Simulation summary

Rb2TlInBr4 (P2/m, no. 10)
functional: DFT-r2SCAN
theoretical VBM–CBM gap: 3.05 eV

LaSi2Ge3 (Imm2, no. 44)
functional: PET-OMAD-S (machine-learned potential)
E_f: -0.30 eV/atom

BaRh2Cu (R-3m)
functional: PET-OMAD-S (machine-learned potential)
volume per atom: 22.2 Å³ per atom

ordered AlAs0.6Sb0.4 (I-4m2, no. 119)
functional: DFT-HSE06
theoretical VBM–CBM gap: 1.62 eV

Zr2VMoGa2 (P-4m2, no. 115)
functional: DFT-HSE06
E_f: -0.49 eV/atom

W2V3 (Fmmm, no. 69)
functional: MACE-MPA-0 (machine-learned potential)
E_f: -0.04 eV/atom

Li3Cl2At (Imm2, no. 44)
functional: optB88-vdW
volume per atom: 25.0 Å³ per atom

IrO2 (P42/mnm, no. 136), ε_[001] = -3%, uniaxial
functional: DFT-r2SCAN
e-ph resistivity at 300 K (I ∥ ab): 7.514 micro-ohm cm
300 K lattice-scattering resistivity along c: 14.35 micro-ohm cm
λ_e-ph: 0.176
electron mean free path λ (300 K): 14.51 nm
measured: unstrained IrO2 (rutile, P42/mnm): resistivity 28 μΩ cm (single crystal, in the basal plane, 300 K, resistivity), resistivity 49 μΩ cm (single crystal, along c, 300 K, resistivity)

Rb2SeBr4 (I4/mmm, no. 139), +1% biaxial strain parallel to (110)
functional: SG4
strain energy per atom: 0.289 meV atom⁻¹
mean in-plane stress σ_∥ (positive = tensile): 0.153 GPa

ScIn2AlN4 (R-3m)
functional: DFT-r2SCAN
direction-averaged hole mass m_h (harmonic mean): 0.593 m0

LaPtSb (F-43m)
functional: PET-OMAD-S (machine-learned potential)
polycrystalline longitudinal sound velocity: 3.732 km s⁻¹
transverse elastic wave velocity in the polycrystal: 1.697 km s⁻¹
θ_D^el: 192.3 K

CdSb2 (Pna21, no. 33)
functional: DFT-r2SCAN
average electron effective mass: 0.13 m0

Rb2KIrO6 (Fm-3m, no. 225)
functional: DFT-r2SCAN
E_f: -1.09 eV/atom

In3BSbPAs2 (Cm, no. 8)
functional: DFT-PBEsol
compression modulus: 59 GPa

NaNCO (Cmcm, no. 63)
functional: DFT-HSE06
theoretical VBM–CBM gap: 6.18 eV

BaYPt2 (P4/mmm, no. 123), cell parameters taken from CaYPt2
functional: DFT-PBEsol
(ρλ)_ab: 11.75 10⁻¹⁶ Ω m²
ρλ along the c-axis: 23.05 10⁻¹⁶ Ω m²

Ni5GeSi (P4/mmm, no. 123)
functional: DFT-PBEsol
c33: 289.1 GPa
c44: 121.8 GPa
isotropic Poisson ratio (VRH): 0.303
polycrystalline longitudinal sound velocity: 6.341 km s⁻¹
transverse elastic wave velocity in the polycrystal: 3.369 km s⁻¹
θ_D^el: 498.1 K

CuC2N2O2 (P-1)
functional: rVV10
remark: not the ground state; without LO-TO splitting
highest-frequency Γ mode without LO–TO splitting: 2179 cm^-1

ZnWSe4 (C2/c, no. 15)
functional: DFT-PBEsol
density of electronic states g(E) within roughly 0.4 eV on either side of the Fermi level: 0.298 states/eV per atom

CeAg2Cd (Fm-3m), on the lattice of CeAg2In
functional: PBEsol+SOC
density of electronic states g(E) within roughly 0.2 eV on either side of the Fermi level: 2.354 states/eV per atom
largest atomic spin magnetic moment: 0.539 μB
maximum absolute site-resolved orbital moment m_orb: 0.621 μB

TaW2CN2 (Amm2, no. 38)
functional: DFT-HSE06
remark: doubtful: it includes the strain energy of another functional's geometry
E_f: -0.43 eV/atom

HRhS2 (Pmn21, no. 31), -2% biaxial strain parallel to (010)
functional: vdW-DF-cx
theoretical VBM–CBM gap: 0.36 eV

Sc2AgAl (P4/mmm, no. 123)
functional: DFT-HSE06
volume per atom: 19.9 Å³ per atom

SnPtO4 (I41md, no. 109)
functional: DFT-PBEsol
remark: doubtful
static dielectric constant ε_0: 13.4

Pb4SnTe5 (I4/mmm, no. 139)
functional: BLYP
volume per atom: 37.9 Å³ per atom

3R-GaSe
functional: PBEsol+D3(BJ)
remark: doubtful: it includes the strain energy of another functional's geometry
E_f: -0.51 eV/atom
measured: GaSe (phase not stated): formation enthalpy -35 kcal/mol (298 K, combustion calorimetry)

L12 CrNi3, +2% uniaxial deformation along [001], cell otherwise fixed
functional: SevenNet-l3i5 (machine-learned potential)
remark: without LO-TO splitting
highest-frequency Γ mode without LO–TO splitting: 276 cm^-1

Ta2TiMo9 (Immm, no. 71)
functional: DFT-HSE06
volume per atom: 15.8 Å³ per atom

ordered VMo0.25W0.75 (Fmmm, no. 69)
functional: DFT-HSE06
density of electronic states g(E) within roughly 0.4 eV on either side of the Fermi level: 0.728 states/eV per atom
highest Γ-point phonon frequency of the simulation cell: 311.6 cm^-1
ΔE_mix vs. Cmmm VMo and Cmmm VW: 0.708 meV atom⁻¹

ZnV2Te4 (C2/m, no. 12)
functional: DFT-HSE06
net spin moment: 0.57 μB/atom

LiBaIrH6 (F-43m, no. 216)
functional: TASK
average electron effective mass: 0.66 m0

MgCd2Zn (Fm-3m)
functional: DFT (LDA)
theoretical VBM–CBM gap: 0.00 eV